First-principles data

crystal	space group	case	experiment	method	remark	result
zinc blende InP	-	ε_[001] = -3%, uniaxial	unstrained InP (cubic (-43m), F-43m): band gap = 1.35 eV	GW (G₀W₀@LDA)	-	calculated band gap 1.18 eV
wurtzite ZnS	-	ε_biax = -2% in the (11-20) plane	unstrained ZnS (phase not stated): hole mobility = 10 cm²/(V s) (300 K, high-purity); unstrained ZnS (sphalerite, F-43m): electron mobility = 180 cm²/(V s) (298 K)	PBEsol on HSE06 bands + spin-orbit coupling	-	electron mobility at 300 K (mean over directions) 466.4 cm²/(V s); electron mobility at 300 K (in the strained plane, on average) 455.5 cm²/(V s); electron mobility at 300 K (normal to the strained plane) 488.1 cm²/(V s); hole mobility at 300 K (mean over directions) 59.68 cm²/(V s); hole mobility at 300 K (in the strained plane, on average) 69.82 cm²/(V s); hole mobility at 300 K (normal to the strained plane) 39.40 cm²/(V s)
In2Ni	#140	-	-	MACE-MPA-0 (machine-learned potential)	-	lowest optical phonon at the zone centre (negative if imaginary) 82.09 cm⁻¹
K2S	Fm-3m	at 8 GPa	-	PBEsol on HSE06 bands + spin-orbit coupling	-	electron mobility at 300 K (mean over directions) 98.95 cm²/(V s)
tetragonal rutile SnO2	-	ε_biax = +3% in the (001) plane	-	PET-OMat-S (machine-learned potential)	-	energy relative to the unstrained cell 17.04 meV/atom; mean in-plane stress, positive in tension 6.865 GPa
TiNb3	#123	-	-	r2SCAN	-	density of states within about 0.2 eV of the Fermi level 1.592 states/eV per atom; mean Fermi velocity 4.005 10⁵ m/s; elastic constant C11 214.9 GPa; elastic constant C12 129.6 GPa; elastic constant C13 125.3 GPa; elastic constant C33 196.9 GPa
NaYSe2	#166	-2.4% biaxial (0001) strain at constant perpendicular cell length	-	HSE06@PBE	-	calculated band gap 2.53 eV
Na4Cl3F	#221	-	-	PBEsol	-	density 2.234 g/cm³; mean distance to the nearest neighbour 2.723 Å; lattice constant a 5.446 Å; mean distance from Cl to its 6 nearest neighbours 2.723 Å; mean distance from F to its 6 nearest neighbours 2.723 Å
rock-salt ScS	Fm-3m	-	-	LDA	without LO-TO splitting	top optical phonon 338 cm⁻¹
Ge2SiC	#115	ε_[001] = -2%, uniaxial	-	PBE	-	density of states within about 0.2 eV of the Fermi level 0.051 states/eV per atom
Ca2N	R-3m	+0.75% biaxial strain in the (0001) plane	unstrained Ca2N (R-3m): volume = 24.02 Å³/atom (298 K, diffraction)	PET-OMAD-S (machine-learned potential)	-	volume 25.2 Å³ per atom
TiWAl2	P4/mmm	on the lattice of TiCuAl2	-	r2SCAN	-	calculated band gap 0.00 eV
B2 YMg	#221	-	-	r2SCAN	-	resistivity at 300 K 31.3 μΩ cm
rock salt YAs	#225	ε_biax = -1.5% in the (001) plane	-	PBEsol	-	resistivity from phonons at 300 K (in the basal plane) 17.54 μΩ cm; resistivity from phonons at 300 K (along c) 19.60 μΩ cm; electron-phonon coupling constant λ 0.109; electrons' mean free path at 300 K 29.96 nm
TaRuCo2	#123	-	-	PBEsol	-	volume 12.5 Å³ per atom
HfTiWC2	#160	-	-	PBE	-	density of states within about 0.2 eV of the Fermi level 0.295 states/eV per atom